V₃C (#63) by r2SCAN meta-GGA => enthalpy of formation -0.43 eV atom⁻¹
Heusler FeCo2Ge (Fm-3m) by PET-OMat-S (machine-learned potential) => enthalpy of formation -0.17 eV atom⁻¹; vs measured: formation enthalpy -46 kJ/mol (give or take 0.022, at 298 K, by direct synthesis calorimetry)
AuFrSe (#63) by DFT-LDA => enthalpy of formation -0.66 eV atom⁻¹
TlAg₂ (#8) by r2SCAN+D4 => enthalpy of formation 0.13 eV atom⁻¹